First-principles data

Within AFQMC on the volume (with the RPA's size correction and r²SCAN+rVV10's curve), Rb3OBr in Pm-3m is found to have an equilibrium volume V_0 from auxiliary-field QMC of 32.46 Å3/atom and an AFQMC bulk modulus of 19 GPa.
Within AFQMC on the volume (with the RPA's size correction and r²SCAN's curve), alpha-alumina in R-3c is found to have an equilibrium volume V_0 from auxiliary-field QMC of 8.58 Å3/atom and an AFQMC bulk modulus of 250 GPa. Measurements on it find a volume of 8.50 Å³/atom (diffraction) and a bulk modulus of 253 GPa (corundum, isothermal, ruby, powder XRD).
MgBe2P2 in P-3m1 was studied in AFQMC on the volume (with the RPA's size correction and r²SCAN's curve), where its equilibrium volume V_0 from auxiliary-field QMC equals 14.24 Å3/atom and its AFQMC bulk modulus equals 95 GPa.